Formula	Symmetry	Case	Theory	Result	experimental value
TaVSi	Fmmm	no spin	DFT-r2SCAN	formation energy per atom -0.47 eV/atom	-
strontium metaborate (SrB2O4)	Pbcn, orthorhombic	-	diffusion Monte Carlo on cohesion (with LDA's fixed nodes)	atomisation energy per atom calculated with diffusion QMC 6.51 eV/atom	-
ZrNbGa (10-10) surface	P6_3/mmc, hexagonal	-	DFT-r2SCAN	work function φ 3.75 eV	-
Ti5MoN6	P-3m1	-	DFT-r2SCAN	magnetic moment per atom 0.00 μB per atom	-
Na2LiGaAs2	Cmce, orthorhombic	-	DFT-HSE06	volume 20.7 A^3/atom	volume 20.82 Å³/atom (diffraction)
Mg4TeSe3	R3m	-	DFT-HSE06	theoretical smallest direct gap 2.46 eV	-
CsCrV2O7	P2/c, monoclinic	-	DFT-r2SCAN	theoretical electronic band gap 1.36 eV	-
CoAlSi (010) surface	Pnma, orthorhombic	non-spin-polarized	DFT-r2SCAN	surface energy 1.77 J/m²	-
Nb4CrSi3	I4/mcm, tetragonal	-	DFT-PBEsol	density 7.13 g/cm³; formation energy ΔE_cp relative to the most competing phases 21 meV per atom; electronic DOS g(E_F) 0.66 per eV per atom	-
L10 MnPd	P4/mmm	-	r2SCAN+rVV10	formation energy per atom -0.55 eV/atom	-
Mn3Fe2Si3	P6_3/mcm, hexagonal	-	DFT-r2SCAN	energy gain of the most stable altermagnetic configuration over the lowest non-altermagnetic one -270.6 meV per magnetic atom	-
K2SiAs2	Ibam	-	G0W0 from HSE06 with spin-orbit coupling	E_inv (G0W0, negative for inverted bands) 2.76 eV; energy margin of the class assignment at the G0W0 level 2.76 eV	-
Si7C	P-43m, cubic	-	DFT-r2SCAN	magnetic moment per atom 0.00 μB per atom	-
BiNi4O8	R-3m, rhombohedral	-	DFT-r2SCAN	formation energy per atom -1.01 eV/atom	-
FeTa4S8	P6_3/mmc, hexagonal	-	DFT-r2SCAN	theoretical electronic band gap 0.00 eV	-
MgIn2SnN4	I-42m, tetragonal	-	DFT-r2SCAN	volume 14.8 A^3/atom	-